Computed values

PET-OMAD-S (machine-learned potential) run on HfZr₂As₄ (No. 122) finished: K0 = 122 GPa
PBEsol run on β-Ga₂O₃, at 10 gigapascals (remark: without LO-TO splitting) finished: maximum zone-center phonon frequency (no LO-TO splitting) = 777 1/cm; vs expt.: Ga2O3 (beta (monoclinic), C2/m) at ambient pressure: highest zone-centre phonon 766.2 cm⁻¹ (single crystal, Raman spectroscopy)
HSE06 run on FeSb₂ (No. 140) (remark: without LO-TO splitting) finished: maximum zone-center phonon frequency (no LO-TO splitting) = 173 1/cm; vs expt.: FeSb2 (orthorhombic Pnnm): highest zone-centre phonon 276.9 cm⁻¹ (single crystal, 5 K, infrared reflectance)
r²SCAN run on Ge3Sb2S6 (R3m) finished: electronic DOS in a window of about ±0.4 eV centered on the Fermi energy = 0.155 states/eV per atom
LDA run on half-Heusler TaIrGe, at the lattice parameters of TaIrSi finished: theoretical minimum direct band gap = 1.761 eV
PBEsol run on MnCoTe (No. 216) finished: electronic DOS in a window of about ±0.2 eV centered on the Fermi energy = 0.414 states/eV per atom, average band velocity magnitude at EF = 4.667 10⁵ m/s, spin polarization near EF = 100 %, maximum local spin moment = 3.450 μB
HSEsol run on CaO₂ (No. 63), (001) biaxial strain, ε = +1.5% finished: theoretical minimum direct band gap = 4.853 eV
SCAN0 run on SnPtS₄ (No. 164), under uniaxial strain of +4.5% in the [11̄00] direction, other dimensions fixed finished: theoretical minimum direct band gap = 2.890 eV
HSE06 run on VNiGa (No. 107), at the lattice parameters of VRuGa finished: theoretical bandgap energy = 0.0 eV
r²SCAN run on Ti₆N (No. 162), (0001) biaxial strain, ε = +1% (remark: without LO-TO splitting) finished: maximum zone-center phonon frequency (no LO-TO splitting) = 547 1/cm
r²SCAN run on D022 VAl₃ (No. 139) finished: a = 3.744 Å, lattice constant c = 8.241 Å, ρ = 3.791 g cm⁻³, mean distance to the closest neighbouring atom = 2.648 Å; vs expt.: a = 3.777, c = 8.324 Å (powder X-ray diffraction)
AM05 run on Mg₂Zn₂S₂SeTe (No. 6) (remark: doubtful: it includes the strain energy of another functional's geometry) finished: energy of mixing ΔE_mix (reference states: Zn₄S₂SeTe and Mg₄S₂SeTe, both in space group Pm) = -2.864 meV per atom
PET-OMAD-S (machine-learned potential) run on BeCd₂SeTe₂ (No. 156) (remark: without LO-TO splitting) finished: maximum zone-center phonon frequency (no LO-TO splitting) = 471 1/cm
AFQMC run on GeSi₅C₆ (No. 25) finished: cohesive energy of the solid = 6.317 eV atom⁻¹
HISS+SOC run on TiMnSb (No. 129) finished: average volume per atom = 17 Å³ per atom
PBEsol run on V₂MoO₈ (No. 35) finished: heat of formation = -2.2 eV atom⁻¹
r2SCAN+SOC run on Ti₃WZn₂ (No. 123) finished: electronic DOS in a window of about ±0.2 eV centered on the Fermi energy = 0.750 states/eV per atom
HSE06 run on Ta₂NbRh (No. 123) finished: average volume per atom = 17 Å³ per atom
r2SCAN+D4 run on ZnAlGaO₄ (No. 74) finished: static εr = 9
PBEsol run on ZnGaAlSeS₂Te (No. 1) finished: K0 = 44 GPa
PBEsol run on Be₅MgS₄Te₂ (No. 156) finished: ρ = 3.466 g cm⁻³, mean distance to the closest neighbouring atom = 2.195 Å, a = 3.696 Å, lattice constant c = 18.34 Å, ⟨dNN⟩ (Be site, 4-fold coordination) = 2.256 Å
LAK run on rhombohedral Ni3Se2 (R32) (remark: doubtful: it includes the strain energy of another functional's geometry) finished: heat of formation = -0.2 eV atom⁻¹; vs expt.: formation enthalpy -179.5 kJ/mol (298.15 K, direct reaction calorimetry)
HSE06 run on LiNbO3-type ZnGeO3 (R3c), +2% uniaxial strain along [11-20] finished: theoretical minimum direct band gap = 3.562 eV
LDA run on zinc-blende ZnSe, (110) biaxial strain, ε = -1% finished: total energy per atom referenced to zero strain = 2.065 meV per atom, average in-plane stress (tensile positive) = -1.335 GPa